Calculated properties

formula & symmetry & case & theory & remark & result & lab value \\
\hline
Mn1 P1 S3 & C2/m, monoclinic & (001) biaxial strain, ε = -1.6% & rev-vdW-DF2 & - & largest atomic spin magnetic moment 4.126 μB; strain energy 4.572 meV atom⁻¹; mean in-plane stress (negative in compression) -2.239 GPa & unstrained Mn1 P1 S3 (monoclinic layered, antiferromagnetic, C2/m): ordered moment = 4.43 μB (for Mn, neutron powder diffraction) \\
Ta-Co-Ga compound Ta2Co3Ga & P6_3/mmc, hexagonal & - & DFT (PBE) & - & largest atomic spin magnetic moment 0.000 μB & - \\
manganese hafnium oxide (MnHfO3) & R-3, rhombohedral & - & DFT (PBEsol) & - & largest atomic spin magnetic moment 4.324 μB & - \\
H2CoO2 & P-3m1 & -1.5% biaxial strain in the (0001) plane & HSEsol & - & largest atomic spin magnetic moment 2.713 μB & - \\
LiVSeO4 & Pnma & - & DFT (r2SCAN) & - & largest atomic spin magnetic moment 1.910 μB & - \\
Cu2 Ge1 Mn1 S4 & Pmn2_1, orthorhombic & +4.5% shear, axes [001] and [100] & DFT (PBE) & - & largest atomic spin magnetic moment 4.151 μB; strain energy 2.825 meV atom⁻¹; shear component of the stress tensor 1.034 GPa & unstrained Cu2 Ge1 Mn1 S4 (Pmn21): ordered moment = 4.3 μB (for Mn, neutron diffraction) \\
Na4MnAuO5 & Cmcm & - & DFT (r2SCAN) & - & largest atomic spin magnetic moment 3.570 μB & - \\
NiAs-type MnSe & P63/mmc & -1% biaxial strain in the (0001) plane & DFT (PBEsol) & - & largest atomic spin magnetic moment 3.756 μB; strain energy 1.122 meV atom⁻¹; mean in-plane stress (negative in compression) -1.036 GPa & - \\
rubidium vanadium tungsten oxide (Rb2VWO6) & P4/mmm, tetragonal & - & DFT (r2SCAN) & - & largest atomic spin magnetic moment 1.170 μB & - \\
nickel oxide (NiO) & R-3m, rhombohedral & - & LDA+U & - & largest atomic spin magnetic moment 1.704 μB & ordered moment = 2 μB (rhombohedral, for Ni, neutron diffraction) \\
perovskite RbVF3 & - & - & DFT (PBE) & - & largest atomic spin magnetic moment 2.647 μB & - \\
Co1 O4 Sb1 & I-4m2, tetragonal & (100) biaxial strain, ε = -0.8% & DFT (PBEsol) & doubtful & largest atomic spin magnetic moment 0.912 μB & - \\
Cd1 O10 S2 V2 & Fddd, orthorhombic & - & PBE+U & - & largest atomic spin magnetic moment 1.950 μB & - \\
cesium rubidium iron fluoride (CsRb2Fe3F9) & P6_3/mmc, hexagonal & - & PBE+U & - & largest atomic spin magnetic moment 3.770 μB & - \\
sodium iron oxide (NaFeO2) & C2/m, monoclinic & - & BLYP & - & largest atomic spin magnetic moment 3.833 μB & NaFeO2 (β, Pna21): ordered moment = 4.2 μB (for Fe, 290 K) \\
Fe1 H1 O2 & P-1, triclinic & at p = 4 GPa & PBEsol+U & - & largest atomic spin magnetic moment 4.201 μB & Fe1 H1 O2 (goethite, Pnma) at ambient pressure: ordered moment = 3.8 μB (for Fe) \\
magnesium iron fluoride (MgFeF4) & Cmmm, orthorhombic & uniaxially strained by -1.5% along [001] & DFT (PBE) & - & largest atomic spin magnetic moment 3.700 μB & - \\
manganese iron oxide (MnFe4O7) & C2/c, monoclinic & - & DFT (r2SCAN) & - & largest atomic spin magnetic moment 4.470 μB & - \\
manganese indium titanium oxide (MnIn2TiO6) & P-6m2, hexagonal & - & DFT (LDA) & - & largest atomic spin magnetic moment 3.118 μB & - \\
mercury zinc vanadium oxide (Hg2Zn2V2O9) & P-3c1, trigonal & - & DFT (r2SCAN) & - & largest atomic spin magnetic moment 0.000 μB & - \\
Li5 Ni1 O8 Si2 & C2, monoclinic & - & PBE+U & - & largest atomic spin magnetic moment 2.100 μB & - \\
Mg3NiP2O9 & C2/m & - & PBE+U & - & largest atomic spin magnetic moment 1.830 μB & - \\
Cs2 O7 Sb2 V2 & P-3m1, trigonal & - & DFT (r2SCAN) & - & largest atomic spin magnetic moment 1.740 μB & - \\
A-site-ordered spinel CuGaCr4S8 & - & uniaxially strained by +2% along [111] & DFT (PBE) & - & largest atomic spin magnetic moment 2.685 μB; strain energy 2.570 meV atom⁻¹ & unstrained CuGaCr4S8 (F-43m): ordered moment = 2.47 μB (for Cr, 2 K, powder neutron diffraction) \\
Ba5 C1 Ni4 O13 & Pm, monoclinic & - & DFT (r2SCAN) & - & largest atomic spin magnetic moment 1.200 μB & - \\
βII-Li2FeSiO4 & - & - & DFT (r2SCAN) & - & largest atomic spin magnetic moment 3.590 μB & - \\
iron cobalt germanide (FeCoGe2) & P2_1, monoclinic & - & DFT (PBEsol) & - & largest atomic spin magnetic moment 0.862 μB & - \\
copper zinc oxide (CuZn5O6) & P3m1, trigonal & - & DFT (PBEsol) & - & largest atomic spin magnetic moment 0.232 μB & - \\
gadolinium oxide (Gd2O3) & P-4m2, tetragonal & - & HSEsol & - & largest atomic spin magnetic moment 6.845 μB & - \\
lithium silver manganese oxide (Li5Ag3MnO6) & Cc, monoclinic & - & DFT (r2SCAN) & - & largest atomic spin magnetic moment 2.780 μB & - \\
AlBiFe2O6 & R3 & - & mBJ & - & largest atomic spin magnetic moment 4.023 μB & - \\
lithium nickel phosphide (LiNiP2) & P2_1/c, monoclinic & - & DFT (PBE) & - & largest atomic spin magnetic moment 0.000 μB & - \\